First-principles data

Boltzmann equation in r²SCAN+rVV10 predicts that NbO2Br2 (space group P-1) (temperature: 300) has an orientation-averaged phonon thermal conductivity at 300 K from r²SCAN Boltzmann transport calculations of 2.10 W m⁻¹ K⁻¹, a mean fractional phonon linewidth ⟨Γ/ω⟩ at T = 300 K from vdW-corrected r²SCAN of 5.1 % and a fractional contribution of intermode tunnelling to κ_ph at T = 300 K from the phonon Boltzmann equation in r2SCAN of 10 %.
Boltzmann equation in r²SCAN+rVV10 predicts that Ca3PdO4 (space group C2/m) (temperature: 300) has an orientation-averaged phonon thermal conductivity at 300 K from r²SCAN Boltzmann transport calculations of 12.99 W m⁻¹ K⁻¹.
Boltzmann equation in r²SCAN gives BaZrTe3 (space group Pnma) (temperature: 300) an orientation-averaged phonon thermal conductivity at 300 K from r²SCAN Boltzmann transport calculations of 1.04 W m⁻¹ K⁻¹.
Boltzmann equation in r²SCAN predicts that Y6UO12 (space group R-3) has an orientation-averaged phonon thermal conductivity at 300 K from r²SCAN Boltzmann transport calculations of 4.95 W m⁻¹ K⁻¹.
Boltzmann equation in r²SCAN gives bowieite (Rh2S3) an orientation-averaged phonon thermal conductivity at 300 K from r²SCAN Boltzmann transport calculations of 21.26 W m⁻¹ K⁻¹.
Boltzmann equation in r²SCAN gives O3-NaRhO2 (temperature: 300, grain: 20) an orientation-averaged phonon thermal conductivity at 300 K from r²SCAN Boltzmann transport calculations of 41.13 W m⁻¹ K⁻¹ and a r2SCAN κ_ph at 300 K for a crystallite size of 20 nm of 11.4 W m⁻¹ K⁻¹.
Boltzmann equation in r²SCAN predicts that α-cristobalite GeO2 (temperature: 300) has an orientation-averaged phonon thermal conductivity at 300 K from r²SCAN Boltzmann transport calculations of 6.76 W m⁻¹ K⁻¹. As measured, GeO2 (P42/mnm) has a thermal conductivity of 52.9 W/(m K) (film, 1100 nm, along c, 300 K, time-domain thermoreflectance).
Boltzmann equation in r²SCAN predicts that KZnSb (space group P63/mmc) (temperature: 300, grain: 50) has an orientation-averaged phonon thermal conductivity at 300 K from r²SCAN Boltzmann transport calculations of 2.87 W m⁻¹ K⁻¹, a smallest principal value of the lattice thermal conductivity tensor at 300 K from the Boltzmann transport equation with r²SCAN of 0.93 W m⁻¹ K⁻¹, a r2SCAN Boltzmann-transport lattice thermal conductivity anisotropy (highest/lowest direction) at 300 K of 4.14, an average phonon linewidth-to-frequency ratio at 300 K from the Boltzmann transport equation with r2SCAN of 2.4 %, a fractional contribution of intermode tunnelling to κ_ph at T = 300 K from the phonon Boltzmann equation in r2SCAN of 2 % and a r2SCAN κ_ph at 300 K for a crystallite size of 50 nm of 1.7 W m⁻¹ K⁻¹.
Boltzmann equation in r²SCAN gives mullite-type PbAlO(BO3) (temperature: 300) an orientation-averaged phonon thermal conductivity at 300 K from r²SCAN Boltzmann transport calculations of 5.10 W m⁻¹ K⁻¹, a smallest principal value of the lattice thermal conductivity tensor at 300 K from the Boltzmann transport equation with r²SCAN of 4.29 W m⁻¹ K⁻¹, a r2SCAN Boltzmann-transport lattice thermal conductivity anisotropy (highest/lowest direction) at 300 K of 1.50, a mean phonon Γ/ω (r2SCAN, 300 K) of 1.7 % and an off-diagonal share of κ_lat at 300 K with the r2SCAN meta-GGA of 8 %.
Boltzmann equation in r²SCAN predicts that Cs2Cu2SnS4 (space group Fddd) has an orientation-averaged phonon thermal conductivity at 300 K from r²SCAN Boltzmann transport calculations of 0.50 W m⁻¹ K⁻¹, a r2SCAN Boltzmann-transport lattice thermal conductivity anisotropy (highest/lowest direction) at 300 K of 2.63 and a smallest principal value of the lattice thermal conductivity tensor at 300 K from the Boltzmann transport equation with r²SCAN of 0.30 W m⁻¹ K⁻¹.
Boltzmann equation in r²SCAN predicts that Ag3TaTe4 (space group P-43m) (temperature: 300) has an orientation-averaged phonon thermal conductivity at 300 K from r²SCAN Boltzmann transport calculations of 2.43 W m⁻¹ K⁻¹, a smallest principal value of the lattice thermal conductivity tensor at 300 K from the Boltzmann transport equation with r²SCAN of 2.43 W m⁻¹ K⁻¹, a r2SCAN Boltzmann-transport lattice thermal conductivity anisotropy (highest/lowest direction) at 300 K of 1.00, an average phonon linewidth-to-frequency ratio at 300 K from the Boltzmann transport equation with r2SCAN of 2.9 % and a fractional contribution of intermode tunnelling to κ_ph at T = 300 K from the phonon Boltzmann equation in r2SCAN of 2 %.
Boltzmann equation in r²SCAN predicts that LaBi2O4I (space group P4/mmm) (temperature: 300) has an orientation-averaged phonon thermal conductivity at 300 K from r²SCAN Boltzmann transport calculations of 4.90 W m⁻¹ K⁻¹.
Boltzmann equation in r²SCAN+rVV10 gives Tl3LaCu2S4 (space group C2/m) (temperature: 300) an orientation-averaged phonon thermal conductivity at 300 K from r²SCAN Boltzmann transport calculations of 0.49 W m⁻¹ K⁻¹.
Boltzmann equation in r²SCAN+rVV10 predicts that YSBr (space group Pmmn) (temperature: 300) has an orientation-averaged phonon thermal conductivity at 300 K from r²SCAN Boltzmann transport calculations of 3.56 W m⁻¹ K⁻¹, a smallest principal value of the lattice thermal conductivity tensor at 300 K from the Boltzmann transport equation with r²SCAN of 0.71 W m⁻¹ K⁻¹, a maximum-to-minimum directional phonon thermal conductivity ratio at 300 K from vdW-corrected r²SCAN of 7.6, a mean fractional phonon linewidth ⟨Γ/ω⟩ at T = 300 K from vdW-corrected r²SCAN of 1.6 % and a fractional contribution of intermode tunnelling to κ_ph at T = 300 K from the phonon Boltzmann equation in r2SCAN of 2 %.
Boltzmann equation in r²SCAN+rVV10 gives PdSeS (space group P21) an orientation-averaged phonon thermal conductivity at 300 K from r²SCAN Boltzmann transport calculations of 15.22 W m⁻¹ K⁻¹, a smallest principal value of the lattice thermal conductivity tensor at 300 K from the Boltzmann transport equation with r²SCAN of 3.10 W m⁻¹ K⁻¹ and a fractional contribution of intermode tunnelling to κ_ph at T = 300 K from the phonon Boltzmann equation in r2SCAN of 0.0 %.
Boltzmann equation in r²SCAN gives Ba3TeO6 (space group C2/c) (temperature: 300) an orientation-averaged phonon thermal conductivity at 300 K from r²SCAN Boltzmann transport calculations of 0.60 W m⁻¹ K⁻¹, a smallest principal value of the lattice thermal conductivity tensor at 300 K from the Boltzmann transport equation with r²SCAN of 0.54 W m⁻¹ K⁻¹, a r2SCAN Boltzmann-transport lattice thermal conductivity anisotropy (highest/lowest direction) at 300 K of 1.23, a mean phonon Γ/ω (r2SCAN, 300 K) of 7.9 % and an off-diagonal share of κ_lat at 300 K with the r2SCAN meta-GGA of 69 %.